Calculated properties

Crystal  Symmetry  Case  Method  Remark  Result  experiment
Y2Cu2Zn  Immm  -  PBEsol  -  polycrystalline P-wave velocity 4.232 km/s; transverse sound velocity v_t of the polycrystalline aggregate 1.986 km/s; Debye temperature Θ_D from the average sound velocity 249.7 K  -
Al₂InScN₄  P2/m  under biaxial strain of +2% in the (001) plane, other dimensions fixed  OFR2  -  computed direct band gap 2.017 eV  -
RuGe₂  C2/m  under uniaxial strain of +1% in the [100] direction  LDA (VWN)  -  near-Fermi-level density of states (DOS, window half-width ≈ 0.2 eV) 0.223 states/eV per atom  -
B₃AlP₂As₂  R3m  -  PBEsol  -  stiffness matrix element C33 301.6 GPa; stiffness matrix element C44 29.93 GPa; polycrystalline Poisson's ratio ν (Hill average) 0.293; Vickers hardness predicted by an empirical model 8.781 GPa; polycrystalline P-wave velocity 7.096 km/s; transverse sound velocity v_t of the polycrystalline aggregate 3.842 km/s  -
BaCaAs2  P-6m2  -  optB88-vdW  -  incompressibility 41 GPa  -
HgCu₂SiSeS₂Te  Cm  under uniaxial strain of -0.5% in the [100] direction  SevenNet-l3i5 (machine-learned potential)  -  ΔE vs. the undeformed cell 0.134 meV atom⁻¹; σ (uniaxial, tension positive) -0.375 GPa  -
SnPb₄Te₅  R-3m  biaxially strained by -3% in the (0001) plane  r2SCAN+rVV10  -  ΔE vs. the undeformed cell 13.16 meV atom⁻¹; mean in-plane normal stress in the tension-positive convention -2.119 GPa  -
Sn₂GeSi₅  Cmm2  -  LDA  doubtful: the gap is so narrow that the bands may be inverted  electron effective mass m* 0.64 m_e  -
Ta7Al  Cmmm  -  PET-OMat-S (machine-learned potential)  without LO-TO splitting  maximum zone-center phonon frequency (no LO-TO splitting) 295 cm-1  -
AlLuIn₂S₆  R3  -  PBEsol  -  average volume per atom 21 Å³ per atom  -
CuAlWNb  Pmm2  -  r2SCAN  -  crystal density 10.02 g/cm³; avg. NN distance r_NN 2.680 angstrom; unit-cell edge length a 2.793 angstrom; unit-cell parameter b 4.450 angstrom; c lattice constant 4.895 angstrom; ⟨d⟩ from the Al site to its 12 NNs 2.777 angstrom  -
BiNaTe₂  R-3m  -  GAM  without LO-TO splitting  maximum zone-center phonon frequency (no LO-TO splitting) 129 cm-1  -
1T-tantalum disulfide  -  under uniaxial strain of +3.6% in the [11-20] direction  HSE06+D3(BJ)  -  average volume per atom 18 Å³ per atom  unstrained TaS2 (Fmm2): volume 35.06 Å³/atom (diffraction)
ZnAuPd₂  Cmmm  -  PBEsol  -  average volume per atom 15 Å³ per atom  -
WSn₃S₆Se₂  P3m1  -  optB86b-vdW  -  near-Fermi-level density of states (DOS, window half-width ≈ 0.4 eV) 0.193 states/eV per atom  -
GaAl₂PBi₂  P3m1  -  PBEsol  -  average volume per atom 28 Å³ per atom  -